Computed values

[GW (G₀W₀@PBE)] beta-tellurium trioxide, -1.5% (0001) biaxial strain: theoretical band gap = 2.81 eV [lab value: unstrained TeO3 (R-3c): band gap 3.1 eV (reanalysis of a published diffuse reflectance spectrum)]
[DFT (LDA)] molybdenum disulphide, sheet: hole effective mass m_h* harmonically averaged over directions = 0.569 m0, average in-plane Young's modulus of the sheet = 138.2 N/m
[DFT-PBEsol] beta-tin(IV) nitride, +1% (0001) biaxial strain: unit-cell edge length a = 8.920 Å, cell length c = 3.418 Å, calculated density = 5.812 g/cm^3, mean nearest-neighbour (NN) spacing = 2.038 Å, minimum first-shell distance around Sn = 2.037 Å, largest Sn–ligand distance in the first coordination shell = 2.069 Å [lab value: unstrained Sn3N4 (γ, spinel, Fd-3m): density 7.42 g/cm³]
[DFT (LDA)] Li2NbOsO6 (R3, no. 146), -1.2% (0001) biaxial strain: volume = 9.9 A^3/atom
[MEAM (force field)] MnFeNi2 (Pmmm), +3.38% shear strain between [001] and [010]: strain energy E_s = 3.233 meV atom⁻¹, shear component of the stress tensor = 2.643 GPa
[WC] HfSnO4 (Pnc2) (remark: doubtful: it includes the strain energy of another functional's geometry): E_form = -2.61 eV/atom
[DFT (r2SCAN)] Hf5C2N3 (R-3m, no. 166): density of states within about 0.2 eV of the Fermi energy = 0.213 states/eV per atom
[r2SCAN+rVV10] gold (Fm-3m, no. 225): density of states within about 0.2 eV of the Fermi energy = 0.270 states/eV per atom, mean magnitude of the group velocity on the Fermi surface = 14.22 10⁵ m/s, modulus of rigidity (Hill average) = 21.10 GPa, Hill-averaged Young's modulus = 60.71 GPa, elastic constant C11 = 180.5 GPa, elastic constant C12 = 156.2 GPa [lab value: shear modulus 28 GPa (hard), Young's modulus 78 GPa (293 K), C11 192.9 GPa (single crystal), C12 157 GPa (single crystal, 298 K, adiabatic)]
[DFT-PBEsol] cubic Laves phase CaRh2, at 5 GPa: theoretical band gap = 0.00 eV [lab value: CaRh2 (Fd-3m) at ambient pressure: band gap 0 eV (a metal, no gap)]
[DFT-PBE] ZnHfO3 (R3c, no. 161), -1% (11-20) biaxial strain: unit-cell edge length a = 5.300 Å, cell length c = 14.32 Å, calculated density = 8.275 g/cm^3, mean nearest-neighbour (NN) spacing = 2.014 Å, minimum first-shell distance around Hf = 2.052 Å, largest Hf–ligand distance in the first coordination shell = 2.135 Å
[DFT (r2SCAN)] Cd2HgS3 (I-4m2), -2% biaxial strain in the (001) plane: lowest optical-branch frequency at the BZ center (negative for an imaginary mode) = 26.06 cm^-1
[PW91] BaFe2TiO6 (P4/mmm, no. 123) (remark: doubtful: it includes the strain energy of another functional's geometry): E_form = -1.82 eV/atom
[DFT-PBEsol] Suzuki-type Na6MnCl8, under uniaxial strain of +3% in the [110] direction: net spin moment = 0.33 μB/atom
[PET-MAD-S 1.6+D3(BJ) (machine-learned potential)] AlBNP (P-6m2, no. 187) (remark: without LO-TO splitting): top zone-centre optical mode = 1032 cm^-1
[DFT-PBE] ZrGeO4 (Cmmm): transverse acoustic velocity v_T in polycrystalline form = 4.314 km s⁻¹, Debye temperature (elastic) = 634.4 K
[DFT-PBE] Ni3Ag3Sn2 (P-4m2), -1% biaxial strain in the (110) plane: unit-cell edge length a = 4.344 Å, cell length c = 6.745 Å, calculated density = 9.619 g/cm^3, mean nearest-neighbour (NN) spacing = 2.705 Å, minimum first-shell distance around Ag = 2.709 Å, largest Ag–ligand distance in the first coordination shell = 3.372 Å